Compound	Space group	Case	Method	Remark	Atomic volume [Å³ per atom]	experiment
WFeRu6	P4/mmm	-	PET-OMat-S (machine-learned potential)	not the ground state	13.8	-
CGeSn	I-4m2, no. 119	-	DFT (PBEsol)	-	18.4	-
Sr2PbO4	P21/c	-	hybrid DFT (HSE06)	-	17.2	Sr2PbO4 (Pbam): volume = 15.47 Å³/atom (diffraction)
silicon diselenide	P2<sub>1</sub>/c, no. 14	uniaxial strain ε = -3% along [010]	MACE-MPA-0 (machine-learned potential)	-	28.7	unstrained SiSe2 (Ibam): volume = 28.25 Å³/atom (diffraction)
La<sub>2</sub>MnO<sub>4</sub>	Fmmm, no. 69	-	DFT (PBEsol)	doubtful: it relaxed to a cell whose proportions differ from the given one's by over 8%	13.2	-
B<sub>4</sub>In<sub>2</sub>PSb<sub>5</sub>	P3m1, no. 156	-	rev-vdW-DF2	-	21.7	-
OSSb	I4/mmm, no. 139	-	SevenNet-0 (machine-learned potential)	-	17.7	-
CoPtRuTa	Pmmm, no. 47	-	SevenNet-0 (machine-learned potential)	-	14.4	-
Ga5NPAs3	Cm	at 8 GPa	DFT (r2SCAN)	-	18.1	-
Br<sub>4</sub>C<sub>4</sub>S<sub>3</sub>	P-1, no. 2	-	HSE06+D3(BJ)	-	22.5	-
CoNi<sub>4</sub>Si<sub>3</sub>Y<sub>2</sub>	P-4m2, no. 115	uniaxial strain ε = -2% along [100]	SOGGA	-	14.2	-
Ba<sub>2</sub>Cu<sub>2</sub>MnO<sub>2</sub>Se<sub>2</sub>	I4/mmm, no. 139	-	SevenNet-l3i5 (machine-learned potential)	-	19.1	-
antiperovskite Ca3SnO	Pm-3m	-	DFT (r2SCAN)	-	22.5	volume = 22.59 Å³/atom (diffraction)
LaSSbZn	R-3m, no. 166	-	DFT (PBEsol)	-	26.0	-
lanthanum yttrium oxide	R-3, no. 148	under 3 GPa	WC	-	15.4	-
C<sub>5</sub>Ta<sub>2</sub>TiV<sub>2</sub>	R3m, no. 160	-	DFT (PBEsol)	-	9.9	-
ordered Rb<sub>0.5</sub>Na<sub>0.5</sub>CuH<sub>2</sub>	F-43m, no. 216	-	DFT (LDA)	-	12.7	-
W2RuPt9	P4/mmm	-	DFT (PBEsol)	-	14.9	-
α-O	C2/m	-	HSE06+D3	-	18.9	-
CaLi<sub>2</sub>Sn<sub>2</sub>Y	P-3m1, no. 164	-	r2SCAN+D3(BJ)	-	23.8	-
CaPbTe<sub>2</sub>	P4/mmm, no. 123	-	SG4	-	32.3	-
C4H12Si	Pnma	at 6 GPa	SevenNet-l3i5+D3(BJ) (machine-learned potential)	-	6.6	-
Te<sub>4</sub>Ti<sub>3</sub>	R-3, no. 148	-	hybrid DFT (HSE06)	doubtful: the cell isn't fully relaxed	28.2	-
Hf<sub>3</sub>Sn	P6<sub>3</sub>/mmc, no. 194	-	r2SCAN+rVV10	-	21.2	-